First-principles data

## CsScCdCl6 [P312, No. 149]
MACE-MPA-0 (machine-learned potential) results
volume: 35.1 Å³ per atom

## PbHg3S2Se2 [Pmm2], Amm2 order
PET-OMAD-S (machine-learned potential) results
volume: 29.2 Å³ per atom

## Cs3TeO4F [I4/mcm, No. 140]
DFT (r2SCAN) results
volume: 23.8 Å³ per atom

## AsS3F [Pc, No. 7]
HSE06+D3 results
volume: 25.4 Å³ per atom

## palladium(II) selenide (PdSe) [P63/mmc, No. 194]
BEEF-vdW results
volume: 19.3 Å³ per atom
experimental value: PdSe (P42/mbc): volume 19.50 Å³/atom (153 K, diffraction)

## CuAlSiO4 [I-4, No. 82]
SevenNet-0+D3(BJ) (machine-learned potential) results
volume: 12.0 Å³ per atom

## La4SeS3O4 [Cm], at 4 GPa
PET-MAD-S 1.6 (machine-learned potential) results
volume: 18.9 Å³ per atom

## Ta2Nb2C5 [Cm, No. 8], (001) in-plane biaxial strain of +2.4%
DFT-PBEsol results
volume: 12.2 Å³ per atom

## YPd2Zn3 [P6/mmm, No. 191]
DFT-PBEsol results
volume: 16.6 Å³ per atom

## Ni7Ge [P-6m2, No. 187], (0001) in-plane biaxial strain of +2.4%
rVV10 results
volume: 11.7 Å³ per atom

## LiC2O2 [C2/m, No. 12]
DFT (LDA) results
volume: 10.4 Å³ per atom

## C6H6N4O2 [P-1], at 6 GPa
HSE06+D3 results
volume: 7.6 Å³ per atom
experimental value: C6H6N4O2 (P-1) at ambient pressure: volume 9.31 Å³/atom (153 K, diffraction)

## Na5H4F [R-3m, No. 166], (0001) in-plane biaxial strain of +1%
PET-MAD-S 1.6 (machine-learned potential) results
volume: 13.4 Å³ per atom

## CuAsSe4 [I41md, No. 109]
DFT-PBEsol results
volume: 21.8 Å³ per atom

## Ru4RhNi [P3m1], at 7.5 GPa
BEEF-vdW results
volume: 13.2 Å³ per atom

## NaTaF3 [Imma, No. 74]
N12 results
remark: doubtful: the cells may be in different spin or electronic states, so their differences needn't come from the stated change
volume: 12.1 Å³ per atom

## Rb2Si2Se5 [C2/c, No. 15], (001) in-plane biaxial strain of -1.2%
hybrid DFT (HSE06) results
volume: 34.2 Å³ per atom

## vacancy-ordered double perovskite Rb2SeBr6, P = 2 GPa
hybrid DFT (HSE06) results
volume: 30.5 Å³ per atom

## ZrTi3Co2Ge2 [Pm]
DFT-PBEsol results
volume: 15.1 Å³ per atom

## NbRu8 [I4/mmm, No. 139]
GFN1-xTB (tight binding) results
volume: 14.3 Å³ per atom

## FePt3Pd3 [Cm, No. 8]
DFT-PBEsol results
volume: 14.4 Å³ per atom

## SrZnF4 [I41/a, No. 88]
DFT-PBEsol results
volume: 14.3 Å³ per atom
experimental value: volume 14.42 Å³/atom (diffraction)

## tetragonal yttrium oxychloride [P4/nmm, No. 129]
SevenNet-l3i5 (machine-learned potential) results
volume: 17.3 Å³ per atom
experimental value: volume 16.75 Å³/atom (diffraction)

## C5H8NO3PTe [P21/c]
r2SCAN+D3(BJ) results
volume: 11.4 Å³ per atom